Computed values

revPBE run on MnRhNiGe [F-43m] finished: density of states within about 0.2 eV of the Fermi level = 0.780 states/eV per atom, mean Fermi velocity = 3.619 10⁵ m/s, spin polarisation near the Fermi level = -34.66 %, largest spin moment on one atom = 3.640 μB
PW91 run on ZnCd [Pm-3m], at 1 GPa finished: density of states within about 0.2 eV of the Fermi level = 0.382 states/eV per atom, mean Fermi velocity = 14.40 10⁵ m/s
PBEsol run on cubic KCrF3, at 6 GPa finished: density of states within about 0.2 eV of the Fermi level = 0.168 states/eV per atom, spin polarisation near the Fermi level = 100 %, largest spin moment on one atom = 3.500 μB [lab value: KCrF3 (monoclinic perovskite (I112/m), C2/m) at ambient pressure: ordered moment = 3.34 μB (for Cr, 10 K, neutron powder diffraction)]
SCAN run on Pb5Bi [R32] finished: density of states within about 0.2 eV of the Fermi level = 0.473 states/eV per atom
r²SCAN run on IrPtNiAl3 [P4mm] finished: density of states within about 0.2 eV of the Fermi level = 0.293 states/eV per atom
vdW-DF-C09 run on SrFeCO2 [P4/mmm] finished: density of states within about 0.2 eV of the Fermi level = 0.369 states/eV per atom, spin polarisation near the Fermi level = -4.33 %, largest spin moment on one atom = 1.898 μB
PBEsol run on Mn2AlSb [P21], +2% uniaxial strain along [001] finished: density of states within about 0.2 eV of the Fermi level = 0.546 states/eV per atom, spin polarisation near the Fermi level = -35.18 %, largest spin moment on one atom = 2.475 μB
LDA run on B2 LaMg finished: density of states within about 0.2 eV of the Fermi level = 0.975 states/eV per atom, mean Fermi velocity = 3.762 10⁵ m/s